DFT results

- FeGa2O4 in Imma: PBEsol+DMFT at 600 K, paramagnetic largest single-axis instantaneous local moment from dynamical mean-field theory 3.87 Bohr magnetons, largest long-lived local moment along one axis in paramagnetic DMFT 3.85 Bohr magnetons, PM-phase electronic gap within DMFT 1.12 eV
- vanadyl molybdate in P4/n: PBEsol+DMFT at 600 K, paramagnetic largest single-axis instantaneous local moment from dynamical mean-field theory 1.61 Bohr magnetons, largest long-lived local moment along one axis in paramagnetic DMFT 0.95 Bohr magnetons, PM-phase electronic gap within DMFT 0.8 eV; vs experiment: band gap = 1.6 eV (photoacoustic spectroscopy)
- Ca2RhO4 in Cmce: r²SCAN+DMFT at 600 K, paramagnetic largest single-axis instantaneous local moment from dynamical mean-field theory 1.37 Bohr magnetons, largest long-lived local moment along one axis in paramagnetic DMFT 0.48 Bohr magnetons, paramagnetic DMFT band gap 0.0 eV
- double perovskite Sr2LuRuO6: PBEsol+DMFT at 600 K, paramagnetic largest single-axis instantaneous local moment from dynamical mean-field theory 2.71 Bohr magnetons, largest long-lived local moment along one axis in paramagnetic DMFT 2.41 Bohr magnetons, PM-phase electronic gap within DMFT 1.3 eV
- Ca2NbO4 in Pbam: r²SCAN+DMFT at 600 K, paramagnetic largest single-axis instantaneous local moment from dynamical mean-field theory 1.46 Bohr magnetons, largest long-lived local moment along one axis in paramagnetic DMFT 0.85 Bohr magnetons
- cuprous chromite in P6_3/mmc: r²SCAN+DMFT at 600 K, paramagnetic largest single-axis instantaneous local moment from dynamical mean-field theory 3.04 Bohr magnetons, largest long-lived local moment along one axis in paramagnetic DMFT 2.90 Bohr magnetons, PM-phase electronic gap within DMFT 2.2 eV; vs experiment: CuCrO2 (R-3m): band gap = 3.2 eV
- Ba3Mn2RuO9 in R3m: PBEsol+DMFT at 600 K, paramagnetic largest single-axis instantaneous local moment from dynamical mean-field theory 3.10 Bohr magnetons, largest long-lived local moment along one axis in paramagnetic DMFT 2.88 Bohr magnetons, PM-phase electronic gap within DMFT 0.29 eV
- Ruddlesden-Popper Sr3Fe2O6 in I4/mmm: PBEsol+DMFT at 600 K, paramagnetic largest single-axis instantaneous local moment from dynamical mean-field theory 4.67 Bohr magnetons, largest long-lived local moment along one axis in paramagnetic DMFT 4.64 Bohr magnetons, PM-phase electronic gap within DMFT 2.2 eV
- popovite (Cu5O2(AsO4)2): r²SCAN+DMFT at 600 K, paramagnetic largest single-axis instantaneous local moment from dynamical mean-field theory 0.94 Bohr magnetons, largest long-lived local moment along one axis in paramagnetic DMFT 0.90 Bohr magnetons
- Gd3MoO7 in P2_12_12_1: r²SCAN+DMFT at 600 K, paramagnetic largest single-axis instantaneous local moment from dynamical mean-field theory 1.62 Bohr magnetons, largest long-lived local moment along one axis in paramagnetic DMFT 0.85 Bohr magnetons
- cobalt titanate in R3c: r²SCAN+DMFT at 600 K, paramagnetic largest single-axis instantaneous local moment from dynamical mean-field theory 2.88 Bohr magnetons, largest long-lived local moment along one axis in paramagnetic DMFT 2.85 Bohr magnetons
- Li2FeTi3O8 in R3m: r²SCAN+DMFT at 600 K, paramagnetic largest single-axis instantaneous local moment from dynamical mean-field theory 3.83 Bohr magnetons, largest long-lived local moment along one axis in paramagnetic DMFT 3.80 Bohr magnetons, paramagnetic DMFT band gap 1.7 eV
- AlTi2O5 in Cmc2_1: PBEsol+DMFT at 600 K, paramagnetic largest single-axis instantaneous local moment from dynamical mean-field theory 1.37 Bohr magnetons, largest long-lived local moment along one axis in paramagnetic DMFT 0.94 Bohr magnetons, PM-phase electronic gap within DMFT 0.85 eV
- RuTaO4 in I4_1md: PBEsol+DMFT at 600 K, paramagnetic largest single-axis instantaneous local moment from dynamical mean-field theory 1.44 Bohr magnetons, largest long-lived local moment along one axis in paramagnetic DMFT 0.82 Bohr magnetons, paramagnetic DMFT band gap 0.3 eV
- K2AgF4 in Cmce: r²SCAN+DMFT at 600 K, paramagnetic largest single-axis instantaneous local moment from dynamical mean-field theory 0.95 Bohr magnetons, largest long-lived local moment along one axis in paramagnetic DMFT 0.90 Bohr magnetons, PM-phase electronic gap within DMFT 3.8 eV
- Mn4N3 in I4/mmm: r²SCAN+DMFT at 600 K, paramagnetic largest single-axis instantaneous local moment from dynamical mean-field theory 3.61 Bohr magnetons, largest long-lived local moment along one axis in paramagnetic DMFT 3.36 Bohr magnetons, paramagnetic DMFT band gap 0.0 eV
- Li4Ti9O20 in I4_1/a: r²SCAN+DMFT at 600 K, paramagnetic largest single-axis instantaneous local moment from dynamical mean-field theory 1.17 Bohr magnetons, largest long-lived local moment along one axis in paramagnetic DMFT 0.02 Bohr magnetons
- CoPt3O6 in Cmmm: PBEsol+DMFT at 600 K, paramagnetic largest single-axis instantaneous local moment from dynamical mean-field theory 2.93 Bohr magnetons, largest long-lived local moment along one axis in paramagnetic DMFT 2.91 Bohr magnetons, PM-phase electronic gap within DMFT 0.4 eV
- sarcopside-type Ni3(PO4)2 in P21/c: PBEsol+DMFT at 600 K, paramagnetic largest single-axis instantaneous local moment from dynamical mean-field theory 1.92 Bohr magnetons, largest long-lived local moment along one axis in paramagnetic DMFT 1.90 Bohr magnetons, PM-phase electronic gap within DMFT 6.2 eV; vs experiment: band gap = 4.74 eV (powder, diffuse reflectance)
- Li2MnSi2O6 in Fdd2: PBEsol+DMFT at 600 K, paramagnetic largest single-axis instantaneous local moment from dynamical mean-field theory 4.86 Bohr magnetons, largest long-lived local moment along one axis in paramagnetic DMFT 4.84 Bohr magnetons, paramagnetic DMFT band gap 5.2 eV
- Li2MnGeO4 in Pmn2_1: PBEsol+DMFT at 600 K, paramagnetic largest single-axis instantaneous local moment from dynamical mean-field theory 4.85 Bohr magnetons, largest long-lived local moment along one axis in paramagnetic DMFT 4.84 Bohr magnetons, paramagnetic DMFT band gap 3.9 eV
- CrTiSbO6 in P42nm: PBEsol+DMFT at 600 K, paramagnetic largest single-axis instantaneous local moment from dynamical mean-field theory 3.08 Bohr magnetons, largest long-lived local moment along one axis in paramagnetic DMFT 2.94 Bohr magnetons, PM-phase electronic gap within DMFT 2.01 eV
- SmMn7O12 in Im-3: PBEsol+DMFT at 600 K, paramagnetic (remark: 4f moments left out; 4f levels left out) largest single-axis instantaneous local moment from dynamical mean-field theory 4.04 Bohr magnetons, largest long-lived local moment along one axis in paramagnetic DMFT 3.96 Bohr magnetons, paramagnetic DMFT band gap 0.0 eV
- K2V3O8 fresnoite: PBEsol+DMFT at 600 K, paramagnetic largest single-axis instantaneous local moment from dynamical mean-field theory 1.62 Bohr magnetons, largest long-lived local moment along one axis in paramagnetic DMFT 0.95 Bohr magnetons, PM-phase electronic gap within DMFT 1.05 eV; vs experiment: optical gap = 0.5 eV (in the basal plane, ab-plane reflectance with Kramers-Kronig analysis)
- Zr2MoO6 in P-1: PBEsol+DMFT at 600 K, paramagnetic largest single-axis instantaneous local moment from dynamical mean-field theory 2.18 Bohr magnetons, largest long-lived local moment along one axis in paramagnetic DMFT 1.82 Bohr magnetons, PM-phase electronic gap within DMFT 0.57 eV
- yttrium nickelate in Pnma: r²SCAN+DMFT at 600 K, paramagnetic largest single-axis instantaneous local moment from dynamical mean-field theory 1.36 Bohr magnetons, largest long-lived local moment along one axis in paramagnetic DMFT 0.61 Bohr magnetons, paramagnetic DMFT band gap 0.0 eV